Calculated properties

## Gd2Zr2O7 [P21/c]
r²SCAN results
per-atom electron population of the occupied O(2p) states: 4.9
occupied O 2p band center relative to the valence band maximum: -1.91 eV

## Cl4 F2 Nb1 Rb2 [#12]
r2SCAN+rVV10 results
Néel point: 7.7 K
molecular-field ordering temperature: 14 K
Curie-Weiss temperature θCW: -14 K
spin-wave bandwidth: 7.4 meV
maximum magnon velocity v_max: 5.6 km/s
minimum spin-wave velocity: 0.59 km/s

## Rb2K3NaF6 [C2/m]
r²SCAN results
average volume of rubidium atoms by Bader partitioning: 24.9 Å^3
average volume of potassium atoms by Bader partitioning: 19.6 Å^3
average volume of sodium atoms by Bader partitioning: 9.4 Å^3
average volume of fluorine atoms by Bader partitioning: 18.2 Å^3

## barium aluminate (BaAl2O4) [#40]
HSE06 results
calculated minimum direct energy gap: 5.57 eV
calculated Eg^SOC: 5.57 eV
measured: BaAl2O4 (P63): optical gap = 6.5 eV (roughly, at 10 K, by ultraviolet excitation spectroscopy, on a powder)